First-principles data

1. Al2PSb (P-4m2), +1.2% uniaxial strain along [100]: GW (G0W0 from PBE) theoretical energy gap 1.17 eV
2. TiSrO₃ (#160): r2SCAN0 theoretical energy gap 4.60 eV [experiment: TiSrO3 (Pm-3m): band gap = 3.26 eV (an indirect gap, at a low temperature, by optical absorption, on a single crystal)]